Simulation summary

Task: estimate the PET-OMat-S (machine-learned potential) result for LaNdH6 (R-3m) (-2% uniaxial strain along [11-20]).
Answer: mean atomic volume 10.4 Å3/atom

Q: What does revPBE give for PdBi2 (Pnnm)?
A: The mean atomic volume is 27.9 Å3/atom.
When PdBi2 (I4/mmm) is measured, the volume is 24.46 Å³/atom (diffraction).